DFT results

[r²SCAN] AlB2-type zirconium diboride: elastic tensor component C33 = 441.5 GPa, elastic tensor component C44 = 257.1 GPa, VRH Poisson's ratio = 0.131, longitudinal wave velocity of the polycrystalline aggregate = 9.617 km s⁻¹, vt (polycrystal) = 6.267 km s⁻¹, Debye temperature derived from elastic moduli = 940.5 K [experiment: C33 = 436 GPa (hexagonal), C44 = 247.5 GPa (single crystal, 300 K), Poisson's ratio = 0.135 (single crystal, 300 K, rectangular parallelepiped resonance), Debye temperature = 585 K]
[vdW-DF-cx] ScSbSeTe2, nanosheet (remark: without LO-TO splitting): highest Γ-point phonon frequency = 244 cm⁻¹
[PBEsol] Fe2Co3Ni3 (No. 115): electronic DOS in a window of about ±0.2 eV centered on the Fermi energy = 0.756 states/eV per atom, spin polarization around the Fermi energy = -54.43 %, highest spin moment of any atom = 2.680 Bohr magnetons
[PBE] GaAl2N3 (No. 8), +1.2% biaxial strain in the (001) plane: cell parameter a = 11.72 angstrom, lattice parameter b = 3.197 angstrom, c-axis lattice parameter = 7.423 angstrom, density ρ = 4.100 g/cc, average nearest-neighbour interatomic distance = 1.920 angstrom, shortest Ga–neighbor distance in the first coordination shell = 1.968 angstrom
[PET-OMat-S+D3(BJ) (machine-learned potential)] pyrochlore Y2Mn2O7, -2.25% uniaxial strain along [001]: energy relative to the unstrained structure = 4.818 meV atom⁻¹, σ_uniaxial (tensile > 0) = -6.057 GPa
[r²SCAN] ordered Hf0.25Zr0.5Ti0.25Se2 (No. 115): calculated lowest direct bandgap = 0.327 eV
[PBE] rock-salt PbSe (Fm-3m), -1.6% biaxial strain in the (001) plane: mh* (harmonic average over directions) = 0.114 m0, energy relative to the unstrained structure = 6.548 meV atom⁻¹, mean in-plane stress σ∥ (positive = tensile) = -2.242 GPa [experiment: unstrained PbSe (halite, Fm-3m): hole mass = 0.34 m_e]
[rev-vdW-DF2] ZrTi3O8 (P-4m2), -2.4% biaxial strain in the (110) plane: cell volume per atom = 12.0 Å³/atom